First-principles data

* Ba₃Ni₂O₅ in Cmmm: PET-OMat-S (machine-learned potential) volume 17 Å³/atom
* VTaCoSi₂ in I4̄m2: SevenNet-0 (machine-learned potential) volume 15 Å³/atom
* Sr₂CuN₂O₈ in C2/m: MACE-MPA-0 (machine-learned potential) volume 14 Å³/atom
* HBr in Fm3̄m, under an applied pressure of 1.5 GPa: rev-vdW-DF2 volume 14 Å³/atom; vs expt.: HBr (Cmc21) at ambient pressure: volume = 23.36 Å³/atom (diffraction)
* In5GaP4Sb2 in Pm: PBEsol volume 27 Å³/atom
* Zn₃Sb₂ in C2/m, biaxial ε∥ = -1.2%, (010) plane: PET-MAD-S 1.6 (machine-learned potential) volume 25 Å³/atom
* LaPd₄Zn in F4̄3m: SevenNet-0 (machine-learned potential) volume 18 Å³/atom
* Co₂Ir in I4/mcm: MACE-MPA-0 (machine-learned potential) volume 13 Å³/atom
* CH₆N₄O₄ in P2₁/c, under an applied pressure of 6 GPa: PBEsol+D3 volume 7 Å³/atom; vs expt.: CH6N4O4 (P21/c) at ambient pressure: volume = 9.09 Å³/atom (296 K, diffraction)
* CdHg₃Zn₄Te₈ in P3m1: r2SCAN volume 32 Å³/atom
* YAu4Ga in Cmmm: PBEsol volume 19 Å³/atom
* TaRuCo₂ in I4/mmm: SevenNet-0 (machine-learned potential) volume 13 Å³/atom
* Cs₂Ca₂PAs in P4mm: AM05 volume 35 Å³/atom
* Cd₂Mg₆S₅Te₃ in P3m1, biaxial ε∥ = +1%, (0001) plane: PBEsol volume 27 Å³/atom
* MgPtGa in P6̄m2: SCAN+rVV10 volume 16 Å³/atom
* BaIn in Pm3̄m: PBEsol volume 36 Å³/atom